r²SCAN+U run on barium yttrium molybdenum oxide Ba₂YMoO₆ (C2/m) finished: formation energy per atom = -3.09 eV per atom
r²SCAN+rVV10 run on thallium cadmium hafnium selenide Tl₂CdHfSe₄ (I4̄2m) finished: formation energy per atom = -0.88 eV per atom
r²SCAN+D4 run on ThTeI₂ (C2/m) finished: formation energy per atom = -1.42 eV per atom
r2SCAN run on scheelite-type strontium molybdate (I4₁/a) finished: G-modulus = 35.7 GPa, E-modulus = 92 GPa [expt.: shear modulus 33.4 GPa (Hill average from single-crystal elastic constants, ultrasonic pulse), Young's modulus 87 GPa]
r2SCAN run on KSbF6 (P42/mcm) finished: calculated E_gap = 6.24 eV
r2SCAN run on lithium strontium palladium hydride LiSrPdH₃ (P6₃/mmc) finished: net magnetic moment μ = 0.00 μB per atom
r2SCAN run on Nb2CrB6 (P6/mmm) finished: largest local moment = 2.36 μB, μ_0M_s = 0.35 T, abs((N_↑ − N_↓)/(N_↑ + N_↓)) at EF = 1 %, min(E_non-FM) − EFM = 10 meV per magnetic atom
r²SCAN+rVV10 run on LaSiI (P3̄m1) finished: ρ = 5.34 g/cm3, E_compound − E_competing phases = -23 meV per atom, cohesive energy = 4.78 eV per atom, N(EF) = 0.29 per eV per atom
r2SCAN run on vanadium(V) oxide (Cc) finished: ρ = 2.27 g/cm3, E_compound − E_competing phases = 42 meV per atom, cohesive energy = 5.80 eV per atom [expt.: V2O5 (Pmmn): cohesive energy 5.56 eV per atom; V2O5 (shcherbinaite, Pmmn): density 3.36 g/cm³ (synthetic)]
r²SCAN+U run on RuVO₂F₆ (P2₁) finished: E_compound − E_competing phases = 13 meV per atom
r²SCAN+rVV10 run on cesium tetrachloroaurate(III) (C2/c) finished: atomic volume = 30.1 Å³ per atom
r2SCAN run on EuSbO₄ (C2/c) finished: calculated E_gap = 0.47 eV
r2SCAN run on HfZrO₂F₄ (C2) finished: atomic volume = 12.9 Å³ per atom
PBEsol run on osmium dioxide (C2/m) finished: calculated E_gap = 0.00 eV
r2SCAN run on KZn2(BO3)Br2 (R32) finished: net magnetic moment μ = 0.00 μB per atom
HSEsol run on Rb₂Zn₃TeS₃ (P2₁/c) finished: calculated lowest direct bandgap = 3.36 eV, calculated electronic band gap Eg with SOC included = 3.25 eV, ρ = 4.22 g/cm3, E_compound − E_competing phases = 33 meV per atom
r2SCAN run on vanadium chromium silicide VCr₂Si₆ (I4/mmm) finished: atomic volume = 11.9 Å³ per atom
PBE run on BaAl(BO₃)(CO₃) (R3c) finished: atomic volume = 12.0 Å³ per atom
HSE06 run on ordered Ba₀.₂Sr₀.₈O (I4/mmm) finished: calculated E_gap = 3.65 eV
r2SCAN run on protactinium rhodium arsenide PaRh₆As₄ (P6̄m2) finished: ρ = 11.03 g/cm3, E_compound − E_competing phases = 52 meV per atom, cohesive energy = 5.22 eV per atom, N(EF) = 0.67 per eV per atom
r2SCAN run on intermetallic Co₂Ni₃Zn₅ (P4/mmm) (remark: the magnetic order is undecided) finished: largest local moment = 1.63 μB, μ_0M_s = 0.00 T, abs((N_↑ − N_↓)/(N_↑ + N_↓)) at EF = 0.0 %, min(E_non-FM) − EFM = -3 meV per magnetic atom
r2SCAN run on NaH (P63/mmc) finished: formation energy per atom = -0.25 eV per atom [expt.: NaH (Fm-3m): formation enthalpy -56.275 kJ/mol (298.15 K)]
LDA against the same mixture run on ordered AuBr₀.₂₅Cl₀.₇₅ (Pmm2), compare: mixture finished: LDA energy relative to the mixture of competing phases = 10 meV per atom
r2SCAN run on silver sodium nitrite (Pmm2) finished: atomic volume = 13.3 Å³ per atom [expt.: NaAg(NO2)2 (F222): volume 14.32 Å³/atom (diffraction)]
r²SCAN+U run on manganese iron oxide Mn₄Fe₆O₁₃ (I4̄3m) finished: largest local moment = 4.06 μB, μ_0M_s = 0.00 T, min(E_non-FM) − EFM = -244.5 meV per magnetic atom
r²SCANh run on Pb4Y3F17 (R-3) finished: formation energy per atom = -3.57 eV per atom
r²SCAN+rVV10 run on monoclinic copper germanium sulfide (Cc) finished: formation energy per atom = -0.41 eV per atom [expt.: formation enthalpy -213.7 kJ/mol, or -0.3691 eV/atom (298 K, EMF with Cu4RbCl3I2 solid electrolyte)]
r2SCAN run on lithium nickel oxide LiNi₃O₄ (I4/mmm) finished: atomic volume = 8.6 Å³ per atom
r²SCAN+rVV10 run on CuRe2O8 (P-1) finished: atomic volume = 15.1 Å³ per atom
r²SCAN+U run on potassium nickel fluoride K₃Ni₂F₈ (Pmma) finished: largest local moment = 1.69 μB, μ_0M_s = 0.00 T, min(E_non-FM) − EFM = -53 meV per magnetic atom
r2SCAN run on barium technetium phosphide BaTcP (P4/nmm) finished: net magnetic moment μ = 0.18 μB per atom
r2SCAN run on Ti2O3Cl2 (I213) (remark: without LO-TO splitting) finished: maximum zone-center phonon frequency (no LO-TO splitting) = 973 1/cm